Formula, Symmetry, lab value, Theory, Remark, Result
MgZn2AsClI2, Pm, -, r2SCAN+D3(BJ), -, theoretical band gap 2.22 eV
CrRu3, "Pm-3m, No. 221", -, SevenNet-l3i5 (machine-learned potential), -, formation energy 0.08 eV per atom
H5NF2, "Imm2, No. 44", H5NF2 (Pmna): volume 7.87 Å³/atom (diffraction), HSE06+D3, -, volume 8.5 Å³ per atom
Ag7Cu, Fmmm, -, EAM (force field), without LO-TO splitting, highest zone-center phonon frequency 183 cm⁻¹